DFT results

Mn3FeC3 [Cmcm, #63] was studied in GGA-PBE, where its lattice constant a equals 2.914 Å, its b-axis lattice constant equals 7.881 Å and its length of lattice vector c equals 10.27 Å.

Within PBE+D3(BJ), InSb3Te6 [Cm, #8] is found to have an electronic density of states near the Fermi level (within about 0.2 eV) of 0.100 states/eV per atom.

Within GGA-PBEsol, HfZrN2 [P4/mmm, #123] (-3% biaxial strain in the (001) plane) is found to have an electronic density of states near the Fermi level (within about 0.2 eV) of 0.292 states/eV per atom, an average Fermi velocity of 10.30 10⁵ m/s, an E_strain of 49.10 meV per atom and an average in-plane stress (tensile positive) of -24.25 GPa.

ilmenite-type MgSnO3 [R-3, #148] was studied in r2SCAN+D3(BJ), where its B0 equals 164 GPa.

defect chalcopyrite CdGa2Se4 [I-4, #82] (-1% biaxial strain in the (001) plane) was studied in DFT-LDA, where its harmonic mean of the directional hole effective masses equals 0.281 m₀.

MoGeSi [I4mm] (+1.5% uniaxial strain along [001]) was studied in DFT-LDA, where its electronic density of states near the Fermi level (within about 0.2 eV) equals 0.152 states/eV per atom and its average Fermi velocity equals 4.444 10⁵ m/s.

BN [P-6m2] (+0.5% uniaxial strain along [11-20]) was studied in r²SCAN, where its calculated energy gap equals 4.93 eV. In the lab, unstrained BN (P-6m2) shows an optical gap of 6.04 eV (deep-UV cryogenic micro-photoluminescence of the exciton).

Within HSE06@PBE, KSrCO3F [P-6m2, #187] (+2% biaxial strain in the (0001) plane, other dimensions held) is found to have a calculated energy gap of 5.72 eV. When unstrained KSrCO3F (P-6m2) is measured, the optical gap is 6.36 eV (single crystal, UV transmission cut-off wavelength).

Within PET-OMat-S (machine-learned potential), Hf2VMoN4 [P4mm] (remark: not the ground state) is found to have a min. optical phonon freq. at Γ (imag. as negative) of -107.3 cm-1.

Au2BiInO4 [P-3m1, #164] was studied in DFT-LDA, where its calculated Eg (direct) equals 1.156 eV.

Mg7ZnO8 [P2/m, #10] (+1.2% shear strain between [100] and [010]) was studied in r²SCAN, where its calculated energy gap equals 4.67 eV.

CdZnTe2 [P-4m2, #115] (+1.2% biaxial strain in the (110) plane) was studied in PBE+D3(BJ), where its harmonic mean of the directional hole effective masses equals 0.161 m₀, its E_strain equals 1.215 meV per atom and its average in-plane stress (tensile positive) equals 0.539 GPa.

Ba2TiSnO6 [Pmm2, #25] (+2.4% biaxial strain in the (100) plane) was studied in HSE03, where its calculated Eg (direct) equals 3.013 eV.

Within r2SCAN+rVV10, HfZr2N3 [Immm, #71] (remark: doubtful: it includes the strain energy of another functional's geometry) is found to have a ΔHf of -2.08 eV per atom.

Ga4AsSb3 [Fmm2] (Amm2 order with 50% unlike pairs) was studied in GGA-PBE, where its ΔHf equals -0.19 eV per atom.

Ga3P2As [Imm2] was studied in GW (G0W0 from PBE), where its calculated energy gap equals 1.89 eV.

Within r²SCAN, Ag2CuSn [P3m1, #156] is found to have a lattice constant a of 3.076 Å, a length of lattice vector c of 8.837 Å, a density of 9.126 g/cm^3, a mean nearest-neighbor separation of 2.738 Å, a shortest bond length from Ag to its first coordination sphere of 2.666 Å and a maximum first-shell bond length around silver of 3.076 Å.

Within GGA-PBEsol, MnGe [P213, #198] is found to have a DOS spin polarization near EF of 3.81 % and a max. atomic spin moment ms of 1.992 μB. Measurements on it find an ordered moment of 1.83 μB (B20 cubic, for Mn, 10 K, neutron powder diffraction).

ReMoO6 [P6/mmm, #191] was studied in PET-OMat-S (machine-learned potential) (remark: without LO-TO splitting), where its highest phonon wavenumber at q = 0 (without LO–TO splitting) equals 894 cm-1.

Within GGA-PBE, FePt2Li [P4/mmm, #123] (on the lattice of FePt2Ni) is found to have a net magnetization of 0.91 Bohr magnetons per atom.

Within CHGNet 0.3.0 (machine-learned potential), TaNb7N8 [Pmm2, #25] (+3% uniaxial strain along [010]) is found to have a cell volume per atom of 10.9 Å^3/atom.

HfTiN [Cmmm, #65] (-2.4% uniaxial strain along [010]) was studied in GGA-PBE, where its electronic density of states near the Fermi level (within about 0.2 eV) equals 0.453 states/eV per atom, its E_strain equals 9.324 meV per atom and its uniaxial stress (+ tensile, − compressive) equals -9.121 GPa.

Within GGA-PBE, Hf3V2Ga6 [Pmmn, #59] is found to have a cell volume per atom of 16.9 Å^3/atom.

Within rev-vdW-DF2, NiGa2S4 [C2/m, #12] (+1.5% uniaxial strain along [010], other dimensions held) is found to have a max. atomic spin moment ms of 1.084 μB, an E_strain of 1.352 meV per atom and a uniaxial stress (+ tensile, − compressive) of 1.650 GPa.

ThZn2 [P6/mmm, #191] was studied in r²SCAN, where its cell volume per atom equals 21.5 Å^3/atom. Experiment gives it a volume of 21.71 Å³/atom (diffraction).

CaSi2 [I41/amd, #141] was studied in DFT-LDA, where its cell volume per atom equals 19.4 Å^3/atom. When CaSi2 (P-3m1) is measured, the volume is 22.25 Å³/atom (diffraction).

In2AlGaO6 [Cm] (+1.5% biaxial strain in the (001) plane) was studied in GGA-PBEsol, where its lattice constant a equals 13.12 Å, its b-axis lattice constant equals 3.250 Å, its length of lattice vector c equals 5.920 Å, its density equals 5.674 g/cm^3, its mean nearest-neighbor separation equals 1.879 Å and its shortest bond length from O to its first coordination sphere equals 1.767 Å.

Within MACE-MPA-0 (machine-learned potential), CoAgGe2 [Pmn21] is found to have a ΔHf of 0.07 eV per atom.

V2W3C2N3 [Pm, #6] (+3% biaxial strain in the (001) plane, other dimensions held) was studied in r²SCAN, where its electronic density of states near the Fermi level (within about 0.2 eV) equals 0.211 states/eV per atom.

Within r²SCAN, an atomically thin sheet of WReO6 (remark: doubtful) is found to have an electronic density of states near the Fermi level (within about 0.2 eV) of 0.204 states/eV per atom.

Within DFT-LDA, MoP [P-6m2, #187] (-2.25% biaxial strain in the (0001) plane) is found to have a cell volume per atom of 13.5 Å^3/atom. In experiments on unstrained MoP (P-6m2), the volume is 14.35 Å³/atom (diffraction).

CrSb2 [Fdd2, #43] (-3% biaxial strain in the (010) plane) was studied in GGA-PBE, where its net magnetization equals 0.00 Bohr magnetons per atom. As measured, unstrained CrSb2 (I4/mcm) has a saturation moment per atom of 0.4 μB (saturation moment).